crystal; symmetry; system; expt.; functional; result
CsTaB₂O₆; No. 141; -; CsTaB2O6 (Pmn21): volume 14.41 Å³/atom (diffraction); r2SCAN meta-GGA; volume 15.6 Å³/atom
CoNi₂O₄; No. 51; -; -; r2SCAN+U; magnetic moment 0.00 μB/atom
ZrCe₄O₁₀; No. 166; -; -; r2SCAN meta-GGA; "density 6.96 g/cm³; energy above competing phases 29 meV/atom; cohesive energy 7.03 eV/atom"
NiFeLaGe₂; No. 119; -; -; r2SCAN meta-GGA; magnetic moment 0.00 μB/atom
Ta3W2; I4/mmm; -; -; DFT (PBEsol); "density 18.07 g/cm³; states at Fermi level 0.87 per eV per atom"
CoBa₂SbO₆; No. 225; no spin; -; r2SCAN+U; calculated least direct gap 0.83 eV
Pt₂EuH₆; No. 123; -; -; r2SCAN meta-GGA; formation energy -0.38 eV/atom
Sn₂Cs₃Br₇; No. 139; -; -; r2SCAN+rVV10; magnetic moment 0.00 μB/atom